Relaxed structures from a DFT study of Cd on Ca's site in CaF2 (Fm-3m)

They can include metastable forms and reference structures, such as a clean host or a free molecule. Learned potentials proposed many of the starting structures, and made any amorphous part.

A periodic cell (Ca19CdF40), relaxed in r2SCAN:
60
Lattice="-2.7192 5.4383 8.1575 8.1575 5.4383 2.7192 -8.1575 5.4383 -2.7192" pbc="T T T"
F -4.079 4.079 -1.358
F -6.796 6.798 -1.359
F -4.078 6.8 -1.358
Cd 0.002 0 0
Ca -2.718 2.719 0.001
Ca -5.437 5.439 0
Ca 0.001 5.439 0
Ca -2.717 8.159 0.001
F -4.077 4.079 1.361
F -1.359 4.08 1.361
F 1.362 4.08 1.361
F 4.08 4.079 1.36
F -6.796 6.799 1.358
F -4.077 6.798 1.361
F -1.359 6.799 1.361
F 1.361 6.799 1.361
F -4.077 9.517 1.361
F -1.359 9.518 1.36
F 1.361 9.517 1.361
Ca 0.002 2.719 2.719
Ca -2.719 5.439 2.722
Ca 2.722 5.439 2.721
Ca -5.438 8.158 2.719
Ca 0.001 8.159 2.719
Ca -2.718 10.877 2.72
F -1.358 4.079 4.08
F 1.361 4.081 4.079
F -4.079 6.8 4.08
F -1.358 6.799 4.08
F 1.361 6.799 4.079
F 4.081 6.799 4.081
F 6.799 6.8 4.08
F -9.515 9.518 4.079
F -6.798 9.517 4.078
F -4.079 9.518 4.08
F -1.36 9.517 4.079
F 1.361 9.517 4.078
F -4.079 12.238 4.081
F -1.359 12.237 4.078
Ca 0 5.439 5.439
Ca -2.719 8.158 5.44
Ca 2.72 8.158 5.439
Ca -5.439 10.877 5.439
Ca 0.002 10.878 5.437
Ca -2.718 13.598 5.44
F -4.078 6.798 6.799
F -1.358 6.8 6.798
F 1.359 6.8 6.798
F -4.079 9.518 6.799
F -1.358 9.518 6.798
F 1.36 9.518 6.798
F 4.079 9.517 6.8
F -4.079 12.237 6.798
F -1.358 12.237 6.798
F 1.36 12.237 6.798
Ca 0 8.158 8.158
Ca 2.72 10.877 8.159
Ca 0 13.597 8.158
F 4.079 9.516 9.517
F 1.361 12.238 9.517

A periodic cell (Ca19CdF40, charge -2), relaxed in r2SCAN with forces of up to 0.20 eV/Å left:
60
Lattice="-2.7192 5.4383 8.1575 8.1575 5.4383 2.7192 -8.1575 5.4383 -2.7192" pbc="T T T"
F -6.517 7.056 -1.065
Cd 0.023 0.056 0.025
Ca -2.726 2.725 -0.013
Ca -5.415 5.442 0.021
Ca 0.005 5.449 0.004
Ca -2.721 8.166 -0.008
F -4.085 4.067 1.335
F -1.367 4.128 1.31
F -4.08 6.811 1.33
F -1.367 6.772 1.311
F 1.31 4.131 1.376
F 4.009 4.102 1.392
F 1.312 6.77 1.379
F 3.997 6.786 1.397
F -4.163 9.535 1.358
F -6.798 6.777 1.473
F -1.587 9.319 1.585
F 1.599 9.303 1.611
Ca -0.006 2.725 2.738
Ca -2.711 5.443 2.664
Ca 2.664 5.44 2.723
Ca -5.43 8.158 2.724
Ca -0.014 8.166 2.735
Ca -2.728 10.875 2.741
F -9.279 9.319 3.864
F -1.379 4.101 4.003
F -4.067 6.78 3.988
F -1.386 6.784 3.994
F 1.335 4.07 4.098
F 1.326 6.813 4.093
F 3.984 6.781 4.078
F -6.703 9.533 4.09
F -4.041 9.507 4.072
F -4.032 12.251 4.074
F -1.328 9.54 4.167
F 1.359 9.534 4.179
F -1.32 12.223 4.176
F 6.524 7.047 4.347
Ca 0.021 5.439 5.429
Ca -2.7 8.162 5.43
Ca 2.725 8.156 5.446
Ca -5.369 10.878 5.444
Ca -2.696 13.605 5.437
Ca 0.005 10.878 5.509
F -4.318 7.029 6.545
F -1.081 7.043 6.541
F 4.093 9.533 6.717
F 1.466 6.779 6.81
F -6.708 9.541 6.776
F 1.38 9.505 6.839
F -4.017 9.562 6.789
F -6.695 12.223 6.771
F -4.019 12.211 6.786
F 1.377 12.249 6.845
F -1.341 9.565 6.86
F -1.338 12.211 6.858
Ca 0.02 8.162 8.181
Ca 2.713 10.878 8.152
Ca 0.017 13.604 8.178
F 3.875 9.326 9.3

A periodic cell (Ca19CdF40, charge -4), relaxed in r2SCAN with forces of up to 0.11 eV/Å left:
60
Lattice="-2.7192 5.4383 8.1575 8.1575 5.4383 2.7192 -8.1575 5.4383 -2.7192" pbc="T T T"
F -6.392 7.242 -0.897
Ca -2.842 2.666 -0.016
Ca -5.505 5.334 -0.049
Ca -0.136 5.437 0.007
Ca -2.823 8.159 -0.031
F -1.566 6.692 1.22
F -1.482 4.034 1.303
F -4.232 6.805 1.318
F 1.114 6.76 1.314
F -4.263 9.542 1.33
F 3.944 4.039 1.36
F -4.108 4.09 1.4
F 1.18 4.185 1.401
F 3.963 6.668 1.353
F -6.956 6.816 1.534
F -1.695 9.25 1.57
F 2.406 8.442 2.483
Ca -0.067 2.708 2.726
Ca -2.818 5.45 2.662
Ca 2.572 5.459 2.687
Ca -5.543 8.16 2.73
Ca 0.04 8.28 2.748
Ca -2.744 10.858 2.692
F -9.163 9.14 3.686
F -1.475 4.124 3.946
F -1.484 6.793 3.859
F -4.168 6.749 3.996
F -4.058 9.457 4.042
F -4.064 12.248 4.027
F 1.237 4.077 4.106
F 1.294 6.707 4.063
F 3.999 6.757 4.1
F 6.669 6.843 4.132
F -6.729 9.556 4.093
F -1.436 9.636 4.14
F -1.434 12.27 4.121
F 1.262 9.684 4.227
Ca 2.563 8.159 5.355
Ca -5.365 10.841 5.4
Cd -10.184 10.901 5.447
Ca -2.764 13.642 5.437
Ca -0.089 5.55 5.454
Ca -2.612 8.073 5.51
Ca -0.107 10.878 5.556
F -0.298 7.869 5.721
F -4.375 7.014 6.591
F -6.661 9.548 6.722
F -6.709 12.16 6.748
F -4.099 12.256 6.731
F 1.511 6.74 6.849
F -4.049 9.54 6.761
F 3.997 9.485 6.758
F 1.37 9.568 6.869
F -1.472 12.184 6.854
F 1.281 12.269 6.892
F -1.446 9.605 6.959
Ca -0.042 8.097 8.059
Ca 2.69 10.879 8.182
Ca -0.1 13.63 8.294
F 3.944 9.467 9.468

A periodic cell (Ca19CdF40, charge -4, atomic moments summing to 0.6 μB), relaxed in r2SCAN with forces of up to 0.12 eV/Å left:
60
Lattice="-2.7192 5.4383 8.1575 8.1575 5.4383 2.7192 -8.1575 5.4383 -2.7192" pbc="T T T"
F -6.446 7.255 -0.889
Ca -5.485 5.373 -0.11
Ca -2.801 2.657 -0.007
Ca -0.109 5.436 0.008
Ca -2.804 8.181 -0.022
F -1.54 6.71 1.219
F -1.485 4.062 1.291
F -4.216 6.811 1.304
F 1.128 6.753 1.329
F -4.259 9.557 1.33
F -4.127 4.089 1.353
F 3.904 4.058 1.365
F 1.154 4.19 1.441
F 3.94 6.703 1.368
F -6.936 6.803 1.533
F -1.714 9.229 1.631
F 2.26 8.597 2.334
Ca -2.815 5.45 2.635
Ca 2.558 5.465 2.689
Ca -5.52 8.148 2.71
Ca -2.742 10.866 2.706
Ca -0.083 2.733 2.767
Ca 0.001 8.233 2.76
F -9.128 9.076 3.619
F -1.498 6.801 3.844
F -1.486 4.139 3.942
F -4.167 6.75 3.98
F -4.047 9.458 4.038
F -4.032 12.251 4.026
F 1.247 4.092 4.128
F 1.284 6.753 4.079
F 3.975 6.771 4.083
F -6.673 9.532 4.079
F 6.62 6.915 4.226
F -1.429 9.617 4.181
F 1.232 9.652 4.235
F -1.416 12.255 4.159
Ca 2.605 8.186 5.356
Ca -5.37 10.849 5.415
Cd -10.152 10.851 5.418
Ca -2.774 13.637 5.431
Ca -0.036 5.508 5.532
Ca -2.663 8.085 5.462
Ca -0.101 10.882 5.573
F -0.457 7.697 5.863
F -4.401 7.04 6.542
F -3.998 9.546 6.741
F 4 9.504 6.715
F -4.075 12.229 6.735
F 1.596 6.777 6.817
F -6.579 9.523 6.759
F -6.675 12.199 6.779
F 1.353 9.537 6.863
F -1.452 12.18 6.879
F 1.292 12.267 6.888
F -1.41 9.584 6.99
Ca -0.014 8.028 8.094
Ca 2.663 10.878 8.173
Ca -0.056 13.686 8.256
F 3.836 9.376 9.355

A periodic cell (Ca19CdF40, charge -3, atomic moments summing to 0.3 μB), relaxed in r2SCAN with forces of up to 0.10 eV/Å left:
60
Lattice="-2.7192 5.4383 8.1575 8.1575 5.4383 2.7192 -8.1575 5.4383 -2.7192" pbc="T T T"
F -6.474 7.18 -0.939
Ca -2.806 2.68 -0.028
Ca -5.505 5.37 -0.015
Ca -0.119 5.434 0.004
Ca -2.795 8.173 -0.029
F -1.466 4.059 1.312
F -1.508 6.745 1.259
F 1.154 6.713 1.323
F -4.194 6.807 1.324
F -4.232 9.54 1.34
F -4.121 4.074 1.372
F 1.226 4.142 1.37
F 3.968 4.062 1.369
F 3.974 6.721 1.363
F -6.914 6.798 1.513
F -1.615 9.331 1.508
F 2.23 8.611 2.305
Ca -0.073 2.724 2.736
Ca -2.812 5.442 2.655
Ca 2.592 5.46 2.689
Ca -5.52 8.16 2.725
Ca -0.004 8.213 2.742
Ca -2.74 10.869 2.683
F -9.195 9.165 3.7
F -1.477 6.766 3.874
F -1.469 4.117 3.961
F -4.15 6.77 4.016
F -4.056 9.475 4.048
F -4.055 12.253 4.027
F 1.258 4.087 4.091
F 1.302 6.757 4.074
F 3.998 6.779 4.082
F 6.689 6.857 4.134
F -6.732 9.55 4.081
F -1.421 9.589 4.123
F -1.415 12.249 4.119
F 1.245 9.633 4.252
Ca -0.052 5.507 5.447
Ca 2.598 8.162 5.394
Ca -5.378 10.855 5.411
Ca -2.764 13.623 5.427
Ca -2.671 8.103 5.458
Cd -10.341 10.879 5.46
Ca -0.103 10.883 5.548
F -0.485 7.679 5.9
F -4.299 6.947 6.639
F -6.663 9.557 6.726
F -4.102 12.245 6.747
F -4.062 9.52 6.768
F 4.001 9.507 6.756
F -6.737 12.188 6.769
F 1.516 6.749 6.854
F 1.341 9.546 6.876
F -1.459 9.616 6.921
F -1.458 12.204 6.859
F 1.298 12.264 6.88
Ca -0.052 8.12 8.109
Ca 2.685 10.877 8.186
Ca -0.071 13.623 8.249
F 3.969 9.459 9.452

A periodic cell (Ca19CdF40, charge -1, atomic moments summing to 0.6 μB), relaxed in r2SCAN:
60
Lattice="-2.7192 5.4383 8.1575 8.1575 5.4383 2.7192 -8.1575 5.4383 -2.7192" pbc="T T T"
Cd -8.156 5.44 -2.716
F -6.684 6.906 -1.234
Ca -2.724 2.716 -0.004
Ca -5.438 5.438 0.008
Ca -0.002 5.436 0.005
Ca -2.724 8.158 -0.005
F -4.086 4.075 1.344
F -1.368 4.097 1.339
F -4.085 6.801 1.346
F -1.367 6.772 1.339
F 1.333 4.098 1.372
F 4.031 4.086 1.375
F -6.802 6.791 1.415
F 1.334 6.773 1.371
F 4.034 6.787 1.375
F -4.133 9.522 1.36
F -1.489 9.401 1.486
F 1.479 9.404 1.49
Ca -0.011 2.715 2.727
Ca -2.719 5.437 2.696
Ca 2.691 5.437 2.723
Ca -5.439 8.157 2.724
Ca -0.009 8.158 2.727
Ca -2.724 10.875 2.726
F -1.373 4.087 4.038
F -4.076 6.791 4.034
F -1.372 6.79 4.04
F -9.394 9.403 3.966
F 1.337 4.073 4.09
F 1.339 6.798 4.09
F 4.027 6.793 4.08
F -6.749 9.522 4.087
F -4.06 9.512 4.078
F -1.348 9.525 4.129
F 1.355 9.521 4.134
F -4.062 12.238 4.078
F -1.349 12.227 4.128
F 6.671 6.907 4.202
Ca 0.001 5.437 5.443
Ca -2.711 8.155 5.44
Ca 2.717 8.156 5.443
Ca -5.413 10.874 5.444
Ca -2.712 13.597 5.44
Ca -0.003 10.875 5.469
F -4.196 6.907 6.68
F -1.243 6.902 6.689
F 4.081 9.521 6.75
F 1.407 6.792 6.807
F -6.754 9.525 6.791
F -4.054 9.537 6.795
F -1.352 9.536 6.83
F 1.365 9.514 6.821
F -6.756 12.225 6.79
F -4.055 12.212 6.795
F -1.354 12.211 6.828
F 1.364 12.238 6.821
Ca 0.002 8.153 8.17
Ca 2.718 10.875 8.159
Ca 0.002 13.596 8.171
F 3.957 9.402 9.395

A periodic cell (Ca19CdF40, charge +1, atomic moments summing to 1 μB), relaxed in r2SCAN with forces of up to 0.11 eV/Å left:
60
Lattice="-2.7192 5.4383 8.1575 8.1575 5.4383 2.7192 -8.1575 5.4383 -2.7192" pbc="T T T"
F -4.088 4.074 -1.351
F -6.805 6.796 -1.36
F -4.086 6.797 -1.352
Ca -2.723 2.721 0.005
Ca -5.438 5.437 0.009
Ca 0 5.437 0.004
Ca -2.723 8.152 0.008
Cd -0.002 10.873 0.005
F -4.077 4.079 1.37
F -1.36 4.065 1.372
F 1.364 4.078 1.367
F -6.797 6.8 1.358
F -4.077 6.797 1.37
F -1.358 6.788 1.367
F 1.365 6.8 1.363
F 4.083 6.799 1.363
F -4.079 9.514 1.364
F -1.362 9.508 1.367
F 1.348 9.519 1.354
Ca 0.003 2.722 2.73
Ca -2.721 5.439 2.732
Ca 2.726 5.435 2.725
Ca -5.439 8.157 2.725
Ca 0 8.152 2.727
Ca -2.725 10.869 2.726
F -1.36 4.075 4.092
F 1.359 4.078 4.082
F -4.084 6.796 4.093
F -1.357 6.8 4.085
F 1.366 6.794 4.082
F 4.091 6.8 4.086
F 6.81 6.783 4.073
F -9.529 9.522 4.091
F -6.808 9.514 4.082
F -4.084 9.516 4.085
F -1.361 9.513 4.082
F 1.361 9.512 4.072
F -4.084 12.233 4.084
F -1.365 12.238 4.072
Ca 0.002 5.441 5.442
Ca -2.722 8.158 5.441
Ca 2.717 8.157 5.443
Ca -5.448 10.878 5.442
Ca 0.001 10.873 5.434
Ca -2.725 13.59 5.438
F -4.077 6.796 6.809
F -1.366 6.797 6.806
F 1.354 6.799 6.8
F -4.087 9.516 6.803
F -1.36 9.519 6.801
F 1.355 9.517 6.795
F 4.075 9.513 6.812
F -4.085 12.238 6.8
F -1.361 12.241 6.793
F 1.355 12.235 6.8
Ca 0.002 8.159 8.159
Ca 2.714 10.874 8.159
Ca 0.001 13.592 8.161
F 1.367 9.512 9.518
F 4.086 9.52 9.533

A periodic cell (Ca19CdF40, charge -3, atomic moments summing to 0.3 μB), relaxed in r2SCAN with forces of up to 0.20 eV/Å left:
60
Lattice="-2.7192 5.4383 8.1575 8.1575 5.4383 2.7192 -8.1575 5.4383 -2.7192" pbc="T T T"
F -4.075 4.141 -1.304
F -6.511 7.004 -1.169
Ca -2.716 2.732 -0.034
Ca -5.49 5.424 0.006
Ca -2.72 8.114 0.007
Cd -0.519 0.521 0.053
F -4.124 4.04 1.323
F -1.264 4.179 1.257
F -4.062 6.713 1.325
F -4.177 9.397 1.346
F 1.342 4.084 1.379
F 4.061 4.08 1.381
F -1.342 6.742 1.363
F 1.342 6.776 1.43
F -6.779 6.737 1.453
F 3.942 6.719 1.525
F -1.579 9.278 1.549
F 1.441 9.405 1.467
Ca -0.072 2.617 2.705
Ca -2.661 5.31 2.676
Ca -0.023 8.16 2.745
Ca -2.648 10.934 2.716
Ca 2.631 5.33 2.773
Ca -5.411 8.084 2.797
F -3.985 6.658 3.936
F -4.002 9.527 4.004
F 1.306 3.994 4.139
F -1.324 4.065 4.105
F 3.875 6.591 4.125
F -1.377 6.743 4.063
F 1.283 6.764 4.123
F -9.444 9.46 4.092
F -6.766 9.499 4.09
F -1.339 9.47 4.19
F 1.382 9.452 4.155
F -4.042 12.192 4.177
F -1.284 12.152 4.288
F 5.854 7.703 4.956
Ca -0.027 5.409 5.495
Ca -2.791 8.085 5.472
Ca 2.805 8.085 5.472
Ca -5.348 10.77 5.464
Ca 0.046 10.805 5.502
Ca -2.677 13.604 5.484
F -5.135 7.851 5.753
F -1.173 6.913 6.734
F 1.464 6.731 6.814
F 1.455 9.474 6.836
F 4.116 9.483 6.793
F -6.668 12.193 6.76
F -4.006 12.197 6.831
F 1.328 12.164 6.824
F -1.282 9.527 6.861
F -3.916 9.613 6.856
F -1.296 12.233 6.88
Ca 0.079 8.145 8.172
Ca -2.632 10.909 8.182
Ca 2.783 10.964 8.238
Ca 0.056 13.597 8.224
F 3.967 9.349 9.441

A periodic cell (Ca19CdF40, charge -3, atomic moments summing to 0.3 μB), relaxed in r2SCAN with forces of up to 0.19 eV/Å left:
60
Lattice="-2.7192 5.4383 8.1575 8.1575 5.4383 2.7192 -8.1575 5.4383 -2.7192" pbc="T T T"
F -4.097 4.064 -1.291
F -6.669 6.963 -1.116
Ca -2.693 2.622 -0.069
Ca -5.483 5.41 -0.009
Ca -2.732 8.149 -0.007
Ca -0.014 5.452 0.096
F -4.125 3.993 1.329
F -4.124 6.759 1.322
F 3.982 4.015 1.403
F -1.39 4.063 1.361
F -1.421 6.765 1.354
F 1.285 6.798 1.431
F -4.143 9.449 1.403
F 1.285 4.11 1.471
F -6.816 6.726 1.491
F 3.882 6.693 1.463
F -1.467 9.391 1.46
F 1.375 9.439 1.462
Ca -2.762 5.329 2.656
Ca -2.701 10.866 2.678
Ca -0.017 2.693 2.807
Ca 2.663 5.356 2.784
Ca -5.465 8.082 2.837
Ca -0.046 8.154 2.785
F -4.073 6.619 3.927
F -1.482 6.699 3.957
F -9.413 9.315 3.959
F -4.02 9.487 4.046
F -1.385 4.06 4.066
F 1.36 6.722 4.072
F 4.022 6.742 4.116
F -6.773 9.474 4.131
F 1.357 9.491 4.132
F -1.408 9.556 4.098
F -4.026 12.153 4.101
F 1.326 4.021 4.192
F -1.324 12.182 4.209
F 6.678 6.941 4.313
Ca -2.702 8.153 5.436
Ca -0.054 5.509 5.522
Ca 2.66 8.088 5.48
Ca -5.385 10.737 5.508
Ca -0.024 10.753 5.545
Ca -2.726 13.542 5.451
F -5.026 7.742 5.829
F -0.318 7.818 5.776
F 4.089 9.41 6.73
F -6.747 12.171 6.803
F -4.066 12.173 6.824
F 1.273 12.166 6.846
F 1.54 6.661 6.903
F 1.443 9.518 6.896
F -3.972 9.595 6.909
F -1.379 12.18 6.883
F -1.407 9.59 6.977
Cd -2.719 5.963 7.634
Ca -0.013 8.067 8.1
Ca 2.735 10.929 8.243
Ca -0.019 13.599 8.213
F 3.919 9.291 9.344

A periodic cell (Ca19CdF40, charge -4), relaxed in r2SCAN with forces of up to 0.13 eV/Å left:
60
Lattice="-2.7192 5.4383 8.1575 8.1575 5.4383 2.7192 -8.1575 5.4383 -2.7192" pbc="T T T"
F -6.708 6.847 -1.264
F -3.966 6.876 -1.321
Ca -2.68 2.709 -0.032
Ca -5.423 5.445 -0.025
Ca 0.028 5.359 0.012
Ca -2.715 8.272 0.124
F -1.378 6.704 1.163
F -4.029 4.092 1.277
F -1.36 4.126 1.318
F -4.169 6.816 1.321
F 4.015 6.882 1.343
F -4.243 9.643 1.315
F 1.331 4.024 1.395
F 3.958 4.196 1.416
F 1.203 6.676 1.445
F -6.753 6.87 1.391
F 1.793 9.081 1.794
F -2.435 8.454 2.469
Ca -2.736 5.551 2.633
Ca -2.592 10.777 2.633
Ca 2.644 5.556 2.72
Ca -5.417 8.246 2.728
Ca -0.113 8.17 2.695
Ca -0.011 2.718 2.801
F -8.384 8.447 2.979
F -1.517 4.096 3.904
F 1.337 4.213 4.039
F -1.31 6.676 4.043
F 4.032 6.833 4.048
F -3.982 12.343 4.01
F -4.07 6.877 4.061
F -6.594 9.646 4.138
F -4.01 9.65 4.132
F -1.354 12.111 4.121
F 1.319 6.909 4.152
F 1.462 9.678 4.25
F 6.63 7.056 4.28
F -1.157 9.538 4.266
Ca -2.656 8.156 5.372
Ca 2.744 8.204 5.447
Ca -0.085 5.337 5.532
Ca -5.316 10.991 5.452
Ca 0.071 10.984 5.534
Ca -2.554 13.594 5.468
F -1.133 7.057 6.606
F 4.016 9.701 6.617
F -4.12 6.846 6.713
F -3.854 12.089 6.716
F 1.462 6.833 6.844
F -3.999 9.457 6.78
F -6.634 9.631 6.759
F 1.356 9.529 6.883
F -1.31 9.566 6.858
F 1.5 12.252 6.852
F -1.29 12.141 7.005
Ca 0.046 13.705 8.049
Cd -2.713 15.565 8.141
Ca 0.014 8.148 8.202
Ca 2.751 10.877 8.194
F 3.649 9.013 9.039

A periodic cell (Ca19CdF40, charge -4), relaxed in r2SCAN with forces of up to 0.13 eV/Å left:
60
Lattice="-2.7192 5.4383 8.1575 8.1575 5.4383 2.7192 -8.1575 5.4383 -2.7192" pbc="T T T"
F -6.732 6.863 -1.299
Ca -2.689 2.717 -0.063
Ca -5.437 5.457 -0.053
Ca -2.741 8.278 0.084
F -1.371 6.727 1.135
F -4.03 4.111 1.238
F -1.363 4.147 1.285
F -4.184 6.83 1.292
F -4.263 9.659 1.289
F 1.318 4.047 1.364
F 3.938 4.202 1.391
F 1.228 6.714 1.38
F -6.762 6.884 1.353
F 1.744 9.13 1.75
F -2.45 8.466 2.432
Ca -2.746 5.571 2.6
Ca -2.621 10.797 2.612
Ca 2.626 5.569 2.688
Ca -0.129 8.169 2.671
Ca -5.441 8.261 2.706
Ca -0.036 2.725 2.775
F -8.392 8.448 2.94
F -1.533 4.112 3.883
F 1.316 4.226 4.002
F -1.325 6.68 4.014
F 4.01 6.85 4.007
F -4.09 6.889 4.031
F -4.002 12.347 3.969
F 1.313 6.922 4.108
F -4.031 9.65 4.106
F -6.624 9.667 4.112
F -1.371 12.119 4.089
F -1.165 9.545 4.229
F 1.46 9.7 4.226
F 6.61 7.066 4.251
Ca -2.66 8.157 5.34
Ca 2.731 8.223 5.413
Ca -5.331 10.998 5.421
Ca -2.583 13.588 5.44
Ca -0.101 5.346 5.497
Ca 0.054 11.003 5.494
F -1.144 7.051 6.583
F 4.008 9.717 6.573
F -4.123 6.845 6.682
F -4.019 9.458 6.749
F -6.658 9.629 6.726
F -3.87 12.078 6.686
F 1.463 6.858 6.816
F -1.331 9.567 6.819
F -6.712 12.314 6.808
F 1.487 12.257 6.826
F 1.338 9.556 6.858
F -1.305 12.142 6.955
Ca 0.014 13.702 8.026
Ca -2.7 10.813 8.129
Cd -2.735 15.564 8.093
Ca 0.002 8.155 8.161
Ca 2.761 10.887 8.169
F 3.589 8.979 8.968
F 1.296 12.322 9.467

A periodic cell (Ca19CdF40, charge -4, atomic moments summing to 0.6 μB), relaxed in r2SCAN with forces of up to 0.12 eV/Å left:
60
Lattice="-2.7192 5.4383 8.1575 8.1575 5.4383 2.7192 -8.1575 5.4383 -2.7192" pbc="T T T"
F -4.031 6.778 -1.312
F -6.667 6.919 -1.202
Ca -2.697 2.716 -0.027
Ca -5.438 5.446 -0.003
Ca 0.045 5.356 0.025
Ca -2.688 8.193 -0.036
F -1.317 6.666 1.242
F -4.034 4.144 1.305
F -1.362 4.066 1.314
F -4.125 6.865 1.315
F 1.332 4.043 1.403
F 1.261 6.659 1.423
F 4.036 6.827 1.373
F -6.769 6.883 1.442
F -4.248 9.668 1.372
F 3.942 4.176 1.486
F 2.024 8.905 2.004
F -2.18 8.687 2.185
Ca -2.703 5.571 2.643
Ca -0.016 8.198 2.719
Ca -2.633 10.829 2.654
Ca -0.012 2.713 2.761
Ca 2.663 5.555 2.764
Ca -5.419 8.251 2.761
F -8.564 8.59 3.154
F -1.435 4.168 3.9
F -4.017 6.884 4.016
F -3.978 12.255 3.979
F 1.323 4.183 4.07
F -1.304 6.795 4.062
F 4.035 6.892 4.082
F -3.992 9.598 4.118
F -6.604 9.678 4.134
F -1.353 12.213 4.101
F 1.328 6.886 4.17
F 6.696 6.939 4.189
F -1.212 9.615 4.255
F 1.414 9.675 4.286
Ca -2.65 8.165 5.425
Ca -2.694 13.626 5.395
Ca -0.076 5.373 5.515
Ca 2.725 8.239 5.505
Ca -5.316 11.025 5.451
Ca 0.051 11.012 5.547
F 4.12 9.678 6.616
F -4.166 6.965 6.66
F -1.213 6.956 6.718
F -6.572 9.607 6.746
F 1.42 6.847 6.82
F -3.973 9.532 6.775
F -3.887 12.144 6.828
F -1.297 9.511 6.867
F 1.336 9.608 6.879
F 1.512 12.268 6.895
F -1.306 12.113 6.988
Cd -2.794 15.582 7.963
Ca 0.057 13.652 8.13
Ca 0.055 8.15 8.213
Ca 2.824 10.78 8.258
F 3.134 8.526 8.52

A periodic cell (Ca19CdF40, charge -3, atomic moments summing to 0.3 μB), relaxed in r2SCAN:
60
Lattice="-2.7192 5.4383 8.1575 8.1575 5.4383 2.7192 -8.1575 5.4383 -2.7192" pbc="T T T"
F -6.722 6.829 -1.272
F -3.992 6.843 -1.329
Ca -2.679 2.696 -0.026
Ca -5.419 5.457 0.003
Ca -2.689 8.219 0.07
F -1.336 6.677 1.223
F -4.037 4.099 1.295
F -1.356 4.081 1.307
F -4.132 6.835 1.332
F -4.227 9.647 1.309
F 1.338 4.041 1.394
F 3.979 4.154 1.403
F 1.28 6.719 1.392
F -6.763 6.856 1.402
F 1.773 9.14 1.783
F -2.272 8.614 2.297
Ca -2.715 5.525 2.644
Ca 2.657 5.516 2.708
Ca -0.062 8.168 2.73
Ca -5.415 8.256 2.723
Ca -2.656 10.826 2.683
Ca -0.025 2.701 2.759
F -8.549 8.606 3.143
F -1.47 4.125 3.905
F 1.332 4.155 4.041
F -4.067 6.857 4.046
F -4.005 12.299 4.032
F -1.326 6.729 4.057
F 4.034 6.837 4.056
F 1.332 6.862 4.134
F -6.601 9.646 4.14
F -4.003 9.591 4.125
F -1.347 12.166 4.11
F 6.671 6.948 4.212
F 1.418 9.634 4.234
F -1.202 9.562 4.262
Ca -2.647 8.139 5.41
Ca 2.742 8.206 5.445
Ca -2.608 13.604 5.437
Ca -0.016 5.386 5.483
Ca -5.327 10.954 5.461
Ca 0.042 10.963 5.524
F 4.066 9.636 6.65
F -4.107 6.827 6.72
F -1.181 6.954 6.67
F 1.453 6.835 6.831
F -4.01 9.478 6.774
F -6.649 9.592 6.767
F -3.948 12.154 6.776
F 1.461 12.272 6.836
F -1.316 9.523 6.862
F 1.362 9.538 6.872
F -1.338 12.117 6.945
Ca 0.022 13.661 8.095
Ca 0.008 8.135 8.195
Ca -2.695 10.806 8.164
Ca 2.748 10.892 8.164
Cd -2.69 15.723 8.154
F 3.709 9.132 9.096
F 1.322 12.282 9.497
